Computed values

Compound	Symmetry	Case	Theory	Remark	Result	measured
BN	F-43m	+0.75% shear strain between [110] and [001]	DFT-LDA	without LO-TO splitting	highest optical phonon frequency at Γ 1087 cm-1	unstrained BN (zinc blende (cubic), F-43m): highest zone-centre phonon 1056 cm⁻¹ (Raman scattering)
SrAl$_{2}$S$_{4}$	I422	-	HSE06 hybrid DFT	-	calculated E$_{gap}$ 4.95 eV	-